Rb2KVF6 (Fm-3m): calculated and measured properties

### Density
| source | value | notes |
|---|---|---|
| r2SCAN+U | 3.56 g/cm³ | calculated |
| DFT-PBEsol | 3.6 g/cm³ | calculated |
| lab | 3.59 g/cm³ | elpasolite, powder |

### Lattice constant a
| source | value | notes |
|---|---|---|
| DFT-PBEsol | 8.845 Å | calculated |
| lab | 8.855 Å | elpasolite, powder diffraction |

### Volume
| source | value | notes |
|---|---|---|
| CHGNet 0.3.0 (machine-learned potential) | 18.6 Å³/atom | calculated |
| PET-OMat-S (machine-learned potential) | 18.58 Å³/atom | calculated |
| DFT-PBEsol | 17.3 Å³/atom | calculated |
| WC | 17.29 Å³/atom | calculated |
| r2SCAN+U | 17.48 Å³/atom | calculated |
| SevenNet-0 (machine-learned potential) | 18.48 Å³/atom | calculated |
| DFT (LDA) | 16.14 Å³/atom | calculated |
| DFT-PBE | 17.88 Å³/atom | calculated |
| lab | 17.36 Å³/atom | diffraction |